According to DFT (LDA), trigonal Si$_{3}$Ge$_{2}$Sn [No. 156] has an atomic volume of 22.3 Å3/atom.
According to DFT-PBEsol, CsCl-type AuLu has an atomic volume of 20.9 Å3/atom. Experiment gives AuLu (Pm-3m) a volume of 21.35 Å³/atom (diffraction).
At the MACE-MPA-0 (machine-learned potential) level, MoCrO6 [Amm2] (-0.75% biaxial strain in the (001) plane) (remark: doubtful: it relaxed to a cell whose proportions differ from the given one's by over 8%) shows an atomic volume of 15.9 Å3/atom.
According to DFT-PBE, tetragonal LuPrSn$_{6}$ [No. 123] (+0.8% (001) biaxial strain) has an atomic volume of 26.5 Å3/atom.
At the MACE-MPA-0 (machine-learned potential) level, rhombohedral lithium hexafluoroarsenate (LiAsF$_{6}$) [No. 148] shows an atomic volume of 13.4 Å3/atom.
At the PET-MAD-S 1.6 (machine-learned potential) level, orthorhombic GeSn$_{4}$C [No. 44] shows an atomic volume of 25.9 Å3/atom.
According to EAM (force field), orthorhombic TiMoCo [No. 46] has an atomic volume of 14.8 Å3/atom.
According to DFT-PBE, cubic ReMn$_{2}$Sn [No. 225] (remark: doubtful) has an atomic volume of 13.9 Å3/atom.
According to DFT-PBEsol, MgCdGa4O8 [F-43m] (+2% uniaxial strain along [110]) has an atomic volume of 11.1 Å3/atom.
According to DFT-PBEsol, NiAs-type BiNi [P63/mmc] has an atomic volume of 18.9 Å3/atom.
At the DFT-PBE level, rhombohedral Hg$_{5}$Sn [No. 155] (ε_[0001] = +1.5%, uniaxial) shows an atomic volume of 26.8 Å3/atom.
At the SevenNet-0 (machine-learned potential) level, tetragonal CoCuAl$_{2}$ [No. 123] (pressurized to 5 GPa) shows an atomic volume of 12.2 Å3/atom.
According to DFT-PBEsol, rhombohedral TiMg [No. 166] has an atomic volume of 18.6 Å3/atom.
At the DFT-PBEsol level, monoclinic ZnSnS$_{2}$ [No. 6] shows an atomic volume of 22.8 Å3/atom.
According to DFT-PBEsol, zinc-blende mercury oxide has an atomic volume of 17.7 Å3/atom. In the lab, HgO (Imm2) shows a volume of 16.13 Å³/atom (diffraction).
According to RPBE, orthorhombic Cd$_{4}$STe$_{2}$Se [No. 25] has an atomic volume of 33.4 Å3/atom.
According to PBE+U, monoclinic MgGd$_{2}$PtO$_{6}$ [No. 14] has an atomic volume of 12.1 Å3/atom.
At the PBE+D3 level, NaBiS2 [R-3m] (at 3 GPa) shows an atomic volume of 22.6 Å3/atom.
According to DFT-r2SCAN, orthorhombic dicesium trisulfide (Cs$_{2}$S$_{3}$) [No. 36] has an atomic volume of 35.1 Å3/atom. Experiment gives it a volume of 34.21 Å³/atom (diffraction).
At the SevenNet-0 (machine-learned potential) level, InGa2AlO6 [R3] (+2.4% biaxial strain in the (0001) plane) shows an atomic volume of 10.8 Å3/atom.
At the DFT-PBE level, wurtzite beryllia shows an atomic volume of 7.0 Å3/atom. Experimentally, it has a volume of 6.90 Å³/atom (diffraction).
At the optB88-vdW level, ZrSnGe3SiN8 [Pm] shows an atomic volume of 13.8 Å3/atom.
According to DFT-PBEsol, monoclinic ordered NiGe$_{0.125}$Si$_{0.875}$ [No. 6] (-1% (100) biaxial strain) has an atomic volume of 11.9 Å3/atom.
At the DFT-PBE level, layered LiTiO2 [R-3m] shows an atomic volume of 9.2 Å3/atom.